Calculated properties

When ordered Cs$_{2}$Te$_{0.5}$Se$_{0.5}$S$_{2}$ (#8) is calculated with r2SCAN+D3(BJ)-ATM, the cell volume per atom is 35.5 Å³ per atom.
We ran HSE06 hybrid DFT on Ca$_{2}$PtBi$_{3}$ (#155) and found that its cell volume per atom is 29.2 Å³ per atom.
We ran r2SCAN meta-GGA on ordered CsSbS$_{0.5}$TeSe$_{0.5}$ (#1) and found that its cell volume per atom is 43.4 Å³ per atom.
We ran r2SCAN meta-GGA on Cu3Au-type Pt$_{3}$In and found that its cell volume per atom is 16.2 Å³ per atom. Experiment gives it a volume of 15.86 Å³/atom (diffraction).
When Ba$_{2}$LaO$_{3}$F (#129) is calculated with r2SCAN meta-GGA, the cell volume per atom is 20.7 Å³ per atom.
We ran MACE-MPA-0 (machine-learned potential) on Ba3GeS4O (R3m) and found that its cell volume per atom is 29.4 Å³ per atom.
When Mg$_{2}$ZrIn (#123) is calculated with DFT (PBEsol), the cell volume per atom is 20.9 Å³ per atom.
We ran DFT (PBEsol) on Mo$_{5}$Sn (#65) and found that its cell volume per atom is 16.0 Å³ per atom.
We ran HSE06 hybrid DFT on MgPtIn (#216) and found that its cell volume per atom is 21.1 Å³ per atom.
When AuCuIn$_{2}$Te$_{4}$ (#121) is calculated with rev-vdW-DF2, the cell volume per atom is 32.9 Å³ per atom.
When ordered PtS$_{0.75}$Se$_{0.5}$Te$_{0.75}$ (#156) is calculated with rev-vdW-DF2, the cell volume per atom is 22.0 Å³ per atom.
We ran DFT (PBEsol) on ordered Ba$_{0.5}$Sr$_{2.5}$OS$_{2}$ (#8) and found that its cell volume per atom is 23.8 Å³ per atom.
When Al2GaAs3 (R3) is calculated with r2SCAN meta-GGA, the cell volume per atom is 22.8 Å³ per atom.
When LaSO (#64) is calculated with PET-MAD-S 1.6+D3(BJ) (machine-learned potential), the cell volume per atom is 19.1 Å³ per atom. When it is measured, the volume is 19.43 Å³/atom (diffraction).
We ran DFT-LDA on ScZrRuPt (#216) and found that its cell volume per atom is 16.7 Å³ per atom.
When Cu$_{4}$Pt (#12) is calculated with EAM (force field), the cell volume per atom is 11.7 Å³ per atom.